Within revTPSS, TaN (Pm) is found to have an average volume per atom of 11 Å³ per atom. When TaN (P6/mmm) is measured, the volume is 11.28 Å³/atom (diffraction). Within DFT-r2SCAN, Pd9Be7Al2 (Cmmm) is found to have a magnetization M of 0.0 μ_B/atom. Hf₅Rh₂In₄ intermetallic (Pbam, orthorhombic) was studied in DFT-r2SCAN, where its average volume per atom equals 20 Å³ per atom. Experiment gives Hf5Rh2In4 (Pbam) a volume of 19.88 Å³/atom (diffraction). Within DFT-r2SCAN, the (0001) surface of Hf8In4N5 (P-6m2) is found to have a surface energy of 0.9 J/m2.